Computed values

DFT (PBE) gives LuAlO3 (space group #155) a crystal density of 7.458 g/cm^3, an average distance from each atom to its closest neighbor of 2.007 Å, a cell parameter a of 5.265 Å, a c-axis length of 13.91 Å and a mean bond length between the Lu site and its 6 nearest neighbours of 2.213 Å. Experiment gives LuAlO3 (perovskite, Pnma) a density of 8.34 g/cm³ (single crystal).

DFT (PBEsol) gives AlBP2 (space group #8) a crystal density of 2.501 g/cm^3, an average distance from each atom to its closest neighbor of 2.047 Å, a cell parameter a of 14.33 Å, a b lattice parameter of 3.290 Å, a c-axis length of 10.28 Å and a β angle of the conventional unit cell of 124.9 °.

DFT (PBE) gives rock salt NaF (uniaxial strain ε = -2% along [110]) a crystal density of 2.723 g/cm^3, an average distance from each atom to its closest neighbor of 2.332 Å, a min. Na–1NN distance of 2.332 Å, a longest center-to-vertex distance in the Na coordination polyhedron of 2.355 Å and an average transverse strain of 0.492 %. Experimentally, unstrained NaF (Fm-3m) has a density of 2.79 g/cm³ (293 K).

DFT (PBEsol) predicts that TaMoN (space group P4/nmm) has a crystal density of 13.24 g/cm^3, an average distance from each atom to its closest neighbor of 2.170 Å, a cell parameter a of 3.068 Å, a c-axis length of 7.754 Å and a mean radius of the first coordination shell around the molybdenum site of 2.159 Å. Experimentally, it has a = 3.081, c = 7.8 Å (Z phase, filled θ-CuTi type).

r2SCAN meta-GGA gives K2WOF4 (space group #63) a crystal density of 4.292 g/cm^3, an average distance from each atom to its closest neighbor of 2.155 Å, a cell parameter a of 6.139 Å, a b lattice parameter of 13.90 Å, a c-axis length of 6.419 Å and a mean radius of the first coordination shell around the tungsten site of 1.716 Å.

r2SCAN meta-GGA predicts that TaZr2N3 (space group #139) has a crystal density of 9.699 g/cm^3, an average distance from each atom to its closest neighbor of 2.232 Å, a cell parameter a of 3.200 Å, a c-axis length of 13.56 Å and a mean bond length between the Zr site and its 6 nearest neighbours of 2.265 Å.

rVV10 gives WTe2 (space group #160) a crystal density of 9.016 g/cm^3, an average distance from each atom to its closest neighbor of 2.774 Å, a cell parameter a of 3.610 Å, a c-axis length of 21.49 Å and a mean bond length between the W site and its 6 nearest neighbours of 2.775 Å. As measured, WTe2 (orthorhombic, Pmn21) has a density of 9.44 g/cm³.

rev-vdW-DF2 predicts that BaSnO2 (space group P4/nmm) has a crystal density of 6.054 g/cm^3, an average distance from each atom to its closest neighbor of 2.406 Å, a cell parameter a of 4.369 Å, a c-axis length of 8.277 Å and a mean bond length between the Ba site and its 4 nearest neighbours of 2.458 Å.

r2SCAN meta-GGA gives ordered ZnS0.5Te0.5 (space group #8) a crystal density of 5.061 g/cm^3, an average distance from each atom to its closest neighbor of 2.411 Å, a cell parameter a of 26.63 Å, a b lattice parameter of 4.077 Å, a c-axis length of 7.048 Å and a β angle of the conventional unit cell of 94.86 °.

DFT (PBEsol) predicts that Mn2NiCu (space group #160) has a crystal density of 9.100 g/cm^3, an average distance from each atom to its closest neighbor of 2.404 Å, a cell parameter a of 2.455 Å, a c-axis length of 24.35 Å and a mean bond length between the Mn site and its 12 nearest neighbours of 2.446 Å.

DFT (PBE) gives ZnO (space group #186) a crystal density of 5.448 g/cm^3, an average distance from each atom to its closest neighbor of 2.004 Å, a cell parameter a of 3.279 Å, a c-axis length of 10.65 Å and a mean bond length between the O site and its 4 nearest neighbours of 2.005 Å. When ZnO (zincite, P63mc) is measured, the density is 5.7 g/cm³.

DFT (PBEsol) predicts that Nb4N (space group #221) has a crystal density of 8.325 g/cm^3, an average distance from each atom to its closest neighbor of 2.303 Å, a cell parameter a of 4.253 Å and a mean radius of the first coordination shell around the niobium site of 2.714 Å.

DFT (PBE) gives In2AsSb (space group P3m1) a crystal density of 5.361 g/cm^3, an average distance from each atom to its closest neighbor of 2.734 Å, a cell parameter a of 4.525 Å, a c-axis length of 7.448 Å and a mean bond length between the As site and its 4 nearest neighbours of 2.727 Å.

r2SCAN meta-GGA gives Ru4HfTiSi4 (space group P4/mmm) a crystal density of 8.133 g/cm^3, an average distance from each atom to its closest neighbor of 2.468 Å, a cell parameter a of 4.063 Å, a c-axis length of 9.187 Å and a mean bond length between the Ti site and its 18 nearest neighbours of 3.115 Å.

DFT (PBEsol) predicts that Al6P4SbAs (space group #8) has a crystal density of 3.022 g/cm^3, an average distance from each atom to its closest neighbor of 2.396 Å, a cell parameter a of 6.872 Å, a b lattice parameter of 11.91 Å, a c-axis length of 6.871 Å and a β angle of the conventional unit cell of 109.4 °.

r2SCAN meta-GGA gives BaMgS2O7 (space group Ama2) a crystal density of 4.039 g/cm^3, an average distance from each atom to its closest neighbor of 1.715 Å, a cell parameter a of 5.276 Å, a b lattice parameter of 13.40 Å, a c-axis length of 7.856 Å and a mean radius of the first coordination shell around the sulfur site of 1.800 Å.

rev-vdW-DF2 predicts that Ga2B2N3Sb (space group #25) has a crystal density of 4.486 g/cm^3, an average distance from each atom to its closest neighbor of 1.749 Å, a cell parameter a of 3.137 Å, a b lattice parameter of 6.854 Å, a c-axis length of 5.593 Å and a mean bond length between the Sb site and its 3 nearest neighbours of 2.113 Å.

DFT (PBE) gives InBiCr2O6 (space group #146) a crystal density of 7.103 g/cm^3, an average distance from each atom to its closest neighbor of 2.060 Å, a cell parameter a of 5.477 Å, a c-axis length of 14.14 Å and a mean bond length between the In site and its 6 nearest neighbours of 2.195 Å.

DFT (PBEsol) gives CuZnO2 (space group P3m1) a crystal density of 5.838 g/cm^3, an average distance from each atom to its closest neighbor of 1.941 Å, a cell parameter a of 3.179 Å, a c-axis length of 15.69 Å and a mean bond length between the Cu site and its 4 nearest neighbours of 1.946 Å.

DFT (PBEsol) gives BaSi (space group #63) a crystal density of 4.508 g/cm^3, an average distance from each atom to its closest neighbor of 2.919 Å, a cell parameter a of 4.968 Å, a b lattice parameter of 12.00 Å, a c-axis length of 4.088 Å and a mean bond length between the Si site and its 2 nearest neighbours of 2.469 Å. Experiment gives it a density of 4.433 g/cm³ (X-ray) and a = 5.028, b = 11.929, c = 4.131 Å (diffraction, on the paper's own axes).

DFT (PBEsol) gives PtAu (space group #221) a crystal density of 20.39 g/cm^3, an average distance from each atom to its closest neighbor of 2.747 Å, a cell parameter a of 3.172 Å and a shortest distance between gold and a neighbouring atom of 2.747 Å.

DFT (PBEsol) predicts that Pb2TiTaO6 (space group #123) has a crystal density of 9.686 g/cm^3, an average distance from each atom to its closest neighbor of 2.132 Å, a cell parameter a of 3.985 Å, a c-axis length of 7.979 Å and a mean bond length between the Pb site and its 12 nearest neighbours of 2.823 Å.

DFT (PBEsol) predicts that Hf2GeSiO8 (space group #82) has a crystal density of 8.121 g/cm^3, an average distance from each atom to its closest neighbor of 1.787 Å, a cell parameter a of 4.789 Å and a mean bond length between the Hf site and its 8 nearest neighbours of 2.186 Å.

DFT (PBE) predicts that La2TeO6 (space group R-3) has a crystal density of 6.072 g/cm^3.